First-principles data

Crystal	Space group	System	Functional	Remark	Result	measured
Bi2GaInS6	P-6m2	-	GGA-PBEsol	-	ρ_calc 5.426 g cm⁻³; avg. NN distance rNN 2.538 Å; length of lattice vector a 4.250 Å; cell length c 15.55 Å; mean radius of the first coordination shell around the sulfur site 2.606 Å	-
ordered ReSe1.25S0.75	No. 8	-	r2SCAN+D3(BJ)	-	formation energy per atom -0.33 eV/atom	-
LiHS (lithium hydrosulfide)	No. 26	-	AM05	-	relative energy E_rel (reference: Pcca structure) -0.040 meV atom⁻¹	-
BaCd2S3	Cmmm	at 4 GPa	GGA-PBEsol	-	length of lattice vector a 5.115 Å; b-axis lattice constant 14.99 Å; cell length c 3.856 Å; ρ_calc 5.147 g cm⁻³; avg. NN distance rNN 2.598 Å; distance from barium to the closest atom in its first coordination shell 3.160 Å	-
hcp Y	P63/mmc	-1.5% uniaxial strain along [11-20]	r2SCAN meta-GGA	-	DOS near EF (about ±0.2 eV) 1.891 states/eV per atom; Fermi-surface average of vF 2.746 10⁵ m/s; E_strain 1.669 meV atom⁻¹; uniaxial stress (+ tensile, − compressive) -0.991 GPa	-
AuCu3Sn4	C2/m	-	PW91	-	formation energy per atom -0.01 eV/atom	-
ordered Sn0.5Ge0.5Se	No. 123	-	PET-MAD-S 1.6 (machine-learned potential)	-	formation energy per atom -0.25 eV/atom	-
LaVBiO6	No. 163	-	PBE+U	-	largest local spin magnetic moment μ_spin 0.300 μB	-
Co4NiSi10	No. 12	+0.8% uniaxial strain along [001]	GGA-PBE	-	average volume per atom 12.9 Å³/atom	-
Ba2ZrSnO6	No. 123	-	rigid-ion Morse (force field)	-	arithmetic mean of the Voigt and Reuss shear moduli 99.08 GPa; VRH Young's modulus 248.2 GPa; Hill-averaged Poisson ratio 0.252; polycrystalline P-wave velocity 6.691 km/s; transverse acoustic velocity vT in polycrystalline form 3.851 km/s; elastic-constant Debye temperature TD 523.0 K	-
TaW2CN2	P-6m2	-	DFT-LDA	-	DOS near EF (about ±0.2 eV) 0.304 states/eV per atom	-
LaTiSc2O6	No. 155	-	GGA-PBEsol	-	magnetic moment per atom 0.10 μ_B/atom	-
HfNbSi2	R-3m	-	GGA-PBE	doubtful: it includes the strain energy of another functional's geometry	formation energy per atom -0.39 eV/atom	-
GaB5N6	No. 189	-2.4% biaxial strain in the (11-20) plane, other dimensions held	GFN1-xTB (tight binding)	doubtful: it relaxed to a cell whose proportions differ from the given one's by over 8%	direction-averaged hole mass mh (harmonic mean) 1.158 m0; E_strain 12.91 meV atom⁻¹; ⟨σ∥⟩ (tension positive) -8.519 GPa	-
wurtzite zinc sulfide	No. 186	-	GGA-PBE	-	average volume per atom 20.2 Å³/atom	volume 19.81 Å³/atom (diffraction)
YInO3	R32	-	GGA-PBE	-	me* 0.33 m0	-